{"formula": "Bi₄Ga₂Se₉", "sg": "C2/m", "xc": "r2SCAN+rVV10", "lowest optical phonon frequency ω_opt(Γ) [1/cm]": 28, "maximum zone-center phonon frequency with LO-TO splitting [1/cm]": 279, "average polar-mode frequency ⟨ω⟩ [1/cm]": 85}
{"formula": "In₃SCl", "sg": "R3c", "xc": "r2SCAN+rVV10", "electron effective mass for density of states calculations [m_0]": 2.20, "smallest principal value of the conduction-band effective mass tensor [m_0]": 0.40, "heaviest principal electron mass [m_0]": 0.63, "interband spacing to the next-higher band at the electron band edge [eV]": 0.54, "valence-band DOS effective mass [m_0]": 4.55, "effective hole mass mh* along the direction of smallest mass [m_0]": 1.51}
{"formula": "α-potassium tetrahydridoborate", "sg": "F4̄3m", "xc": "r2SCAN", "remark": "without LO-TO splitting", "maximum zone-center phonon frequency (no LO-TO splitting) [1/cm]": 2385, "experiment": "KBH4 (rock salt type, face-centred cubic, Fm-3m): highest zone-centre phonon 2305 cm⁻¹ (powder, Raman spectroscopy)"}
{"formula": "Y₂ONCl", "sg": "P3m1", "xc": "the Bethe-Salpeter equation (on r2SCAN's bands)", "BSE-calculated electron–hole binding energy of the lowest-lying spin-singlet exciton [eV]": 0.490, "singlet–triplet exchange splitting of the lowest exciton [meV]": 50.8}